Calculated properties

Experiment gives BAs (F-43m) a highest zone-centre phonon of 698 cm⁻¹ (zinc blende, single crystal, 294 K, Raman spectroscopy). With hybrid DFT (HSE06), we obtain for cubic BAs [F-43m] a wavenumber of the most intense infrared band (HSE06) of 719 1/cm, an IR intensity of the strongest mode (HSE06) of 62 km/mol per formula unit, a volume-normalized sum of all IR mode intensities calculated with HSE06 of 2.28 km/mol per Å³, a relative contribution of the most intense peak to the total infrared intensity at the HSE06 level of 100 % and a highest Γ-point phonon frequency without LO–TO splitting (HSE06) of 719 1/cm.